Calculated properties

LiAlSn (F-43m) (on the lattice of LiAlGe) was studied in AM05, where its calculated band-gap energy equals 0.00 eV. AgAlTe2 (P-4m2) was studied in B1WC, where its calculated band-gap energy equals 1.47 eV. In the lab, AgAlTe2 (chalcopyrite, I-42d) shows a band gap of 2.27 eV (direct). rhombohedral LiFeF6 (R-3, #148) (on the lattice of LiOsF6) was studied in AK13, where its calculated band-gap energy equals 2.07 eV. rhombohedral ZnZr2N (R-3m, #166) was studied in DFT-HSE06, where its calculated band-gap energy equals 0.00 eV. SnPtS2Se2 (P2/m) was studied in HSE06+D3(BJ), where its calculated band-gap energy equals 1.36 eV. Within DFT-HSE06, D022 TaNi3 (I4/mmm) (+2.4% biaxial strain in the (100) plane, other dimensions held) is found to have a calculated band-gap energy of 0.00 eV. Within DFT-PBEsol, Ti2V2Pt (I4/mmm) is found to have a calculated band-gap energy of 0.00 eV. 2H-WSe2 (+1.5% uniaxial strain along [11-20]) was studied in r2SCAN+D3(BJ), where its calculated band-gap energy equals 1.09 eV. In experiments on unstrained WSe2 (P63/mmc), the band gap is 1.25 eV (an indirect gap, at an unstated temperature). SrPbSb2O4Cl2 (Amm2) was studied in evGW0@r2SCAN, where its calculated band-gap energy equals 4.15 eV. Within DFT-HSE06, Cs2PuCl6 (P-3m1) (+1.6% biaxial strain in the (11-20) plane) is found to have a calculated band-gap energy of 3.06 eV. orthorhombic NaHSe (Ama2, #40) was studied in DFT-HSE06, where its calculated band-gap energy equals 3.64 eV. Within DFT-HSE06, rhombohedral ScGa2AlO6 (R-3, #148) is found to have a calculated band-gap energy of 5.66 eV. orthorhombic Sc2SSe2 (Immm, #71) (at 3 GPa) was studied in HSE12, where its calculated band-gap energy equals 1.34 eV. Within DFT-HSE06, orthorhombic Ca6PtAg (Amm2, #38) (+2.25% uniaxial strain along [010], other dimensions held) is found to have a calculated band-gap energy of 0.00 eV. Within DFT-HSE06, Hg2Zn4S3Se3 (P3m1) (-2% uniaxial strain along [0001]) is found to have a calculated band-gap energy of 1.56 eV. orthorhombic Cd2ZnS2Se (Imm2, #44) was studied in DFT-HSE06, where its calculated band-gap energy equals 2.16 eV.